Calculated properties

Calculations on WC-type NbN (#187) with r²SCAN yield a volume of 10.9 Å³/atom. As measured, it has a volume of 10.44 Å³/atom (diffraction).